orthorhombic Ga2 Mg1 Ni1 [Cmcm, orthorhombic]; r2SCAN+rVV10; theoretical E_g 0.00 eV
monoclinic Ge4 S6 Si1 [Cc, monoclinic]; r2SCAN+rVV10; theoretical E_g 1.72 eV
Tl2Cd3ZnO4(BO3)2 [Pbam], (101) surface; DFT (r2SCAN) (remark: may be polar); specific surface energy 0.75 J/m2
TaIrSn [F-43m]; an optimally tuned hybrid with spin-orbit coupling; theoretical E_g 1.31 eV; vs measured: optical gap = 2.4 eV (diffuse reflectance)
chalcopyrite CuAlS2 [I-42d]; the study of doping limits (r2SCAN, against HSE06's band edges); E_F − E_V at the p-type doping limit -0.28 eV; n-type doping limit below the CBM 1.47 eV
orthorhombic Al1 As1 Cd1 Te1 [Pmn21, orthorhombic], neutral point defect Va_{Cd}, Cd-rich regime; DFT (r2SCAN); energy of formation 2.32 eV
monoclinic As1 Bi1 O4 [C2/c, monoclinic]; DFT (r2SCAN); ε_∞ (r2SCAN) 5.65
monoclinic Au1 Cu16 La15 O48 [Cm, monoclinic]; r2SCAN+U; density ρ 7.22 g cm⁻³; energy relative to competing phases 58 meV atom⁻¹
tetragonal Bi1 Gd2 O2 [I4/mmm, tetragonal]; r2SCAN+rVV10; shear modulus 38 GPa; tensile modulus 98 GPa
tetragonal Ca2 Mg1 Si2 [P4/mbm, tetragonal]; DFT (r2SCAN); volume per atom 23.5 Å³/atom
monoclinic Cu1 Ge1 O3 [P21/m, monoclinic]; r2SCAN+U+rVV10; net magnetization 0.00 μB/atom
rhombohedral Al1 In1 O3 [R-3, rhombohedral]; DFT (r2SCAN); volume per atom 10.5 Å³/atom
monoclinic Ge6 Sb1 Sc2 Te12 Y1 [C2/m, monoclinic]; DFT (r2SCAN); net magnetization 0.00 μB/atom
rhombohedral Dy1 K1 Se2 [R-3m, rhombohedral], start: r²SCAN; GW (G0W0 from r2SCAN) (remark: 4f levels left out); theoretical E_g 3.58 eV
trigonal S38 Ta6 V13 W1 [P-3, trigonal]; DFT (r2SCAN) (remark: the magnetic order is undecided); net magnetization 0.26 μB/atom
monoclinic C2 Cs1 O4 Rb1 [P21/c, monoclinic]; hybrid DFT (HSE06); theoretical minimum direct band gap 6.00 eV; theoretical band gap with SOC 5.95 eV
PtSn3O8 [Pmn21], (010) surface; r2SCAN+rVV10; ionisation energy 7.20 eV
hexagonal Al17 C18 Ir1 Zr36 [P-6m2, hexagonal]; DFT (r2SCAN) (remark: the magnetic order is undecided); largest atom-resolved magnetic moment 0.06 Bohr magnetons; magnetization 0.01 T; absolute spin polarisation at the Fermi level 3 %
trigonal C2 Pb2 Zr3 (0001) surface [P-3m1, trigonal]; DFT (r2SCAN); E_ad (intact H2O, r2SCAN) -0.10 eV
half-Heusler TiPtGe [F-43m], (331) surface; DFT (r2SCAN) (remark: may be polar); specific surface energy 2.09 J/m2
Sr5In [P21/c]; DFT (r2SCAN); K_0 14 GPa
monoclinic Pa(OH)5·H2O [Cm, monoclinic]; r2SCAN+rVV10; formation energy from the elements -1.72 eV/atom
Cd2GeSiAsP3 [P1]; DFT (r2SCAN); static dielectric constant for point-charge screening 13.2
MgO2 [Pa-3]; DFT (r2SCAN); shear modulus 94 GPa; tensile modulus 231 GPa
Ni3Be2 [P4/mmm], (001) surface; RPBE; adsorption energy of atomic hydrogen at the GGA-RPBE level -0.46 eV; ΔE_OH* (RPBE) -0.16 eV; relative adsorption energy E_ad(H) − E_ad(OH) at the RPBE level -0.30 eV
tetragonal Ba2 Cd2 H1 Nd2 [I-4, tetragonal], face: (0 0 1); r2SCAN+rVV10 (remark: with most of the surface rearranged); mean surface energy of the equilibrium morphology 0.57 J/m2; area fraction of the dominant facet family in the Wulff shape 42 %; equilibrium morphology flatness 1.77; elongation ratio of the Wulff shape 1; sphericity (Wulff construction) 0.87; ΔE_f (5 nm particle) -0.172 eV/atom
antiperovskite Co3InN; DFT (r2SCAN); volume per atom 11.2 Å³/atom
triclinic Hf1 O5 Sc2 [P-1, triclinic]; DD-r2SCANH with spin-orbit coupling; theoretical E_g 6.60 eV
SrAu2SnS4 [C2221]; DFT (r2SCAN); density ρ 6.13 g cm⁻³; energy relative to competing phases 18 meV atom⁻¹; crystal binding energy relative to isolated atoms 3.80 eV/atom
orthorhombic Al16 Ge2 Na3 [Cmmm, orthorhombic]; r2SCAN+rVV10; net magnetization 0.00 μB/atom
tetragonal As2 B1 Fe2 Mn2 [I4/m, tetragonal]; DFT (r2SCAN); largest atom-resolved magnetic moment 2.95 Bohr magnetons; magnetization 1.36 T; absolute spin polarisation at the Fermi level 7 %; energy of the lowest non-ferromagnetic order relative to the ferromagnetic state 86.4 meV per magnetic atom
triclinic As1 F10 K2 Sb1 [P1, triclinic]; r2SCAN+rVV10; net magnetization 0.00 μB/atom